Computed values

At the r2SCAN+U level, titanium(III) metaphosphate [Cc, #9] shows a calculated minimum direct band gap of 1.92 eV.
At the r²SCAN level, pyrite-type ruthenium disulphide shows a calculated minimum direct band gap of 1.15 eV. As measured, it has a smallest direct gap of 1.85 eV.
At the r2SCAN+rVV10 level, BaBi₂O₄ [C2/m, #12] shows a calculated minimum direct band gap of 3.07 eV and a calculated band gap including spin-orbit coupling of 2.89 eV.
At the r2SCAN+U level, VO [Pmmn] shows a calculated minimum direct band gap of 2.69 eV.
According to r2SCAN+U, KMn(CO₃)F [P6̄c2, #188] has a calculated minimum direct band gap of 4.31 eV.
According to r²SCAN, RbSmO₂ [R3̄m, #166] (remark: 4f levels left out) has a calculated minimum direct band gap of 4.04 eV.
According to r²SCAN, SrTe₃O₈ [P4₂/m, #84] has a calculated minimum direct band gap of 3.04 eV and a calculated band gap including spin-orbit coupling of 2.95 eV.
According to r²SCAN, Sr4Sn4O11 [P1] has a calculated minimum direct band gap of 1.64 eV and a calculated band gap including spin-orbit coupling of 1.47 eV.
According to r²SCAN, SmBi₂O₄Cl [P4/mmm, #123] (remark: 4f levels left out) has a calculated minimum direct band gap of 2.08 eV, a calculated band gap including spin-orbit coupling of 1.63 eV and a calculated lowest direct energy gap with spin–orbit effects of 1.95 eV.
At the r²SCAN level, RbLiZn₂O₃ [P4₂/mnm, #136] shows a calculated minimum direct band gap of 2.53 eV.
At the r²SCAN level, LiGe₂N₃ [Cmc2₁, #36] shows a calculated minimum direct band gap of 3.48 eV. As measured, it has a band gap of 4.16 eV.
At the r2SCAN+U level, AgCrF₅ [C2/m, #12] shows a calculated minimum direct band gap of 0.53 eV.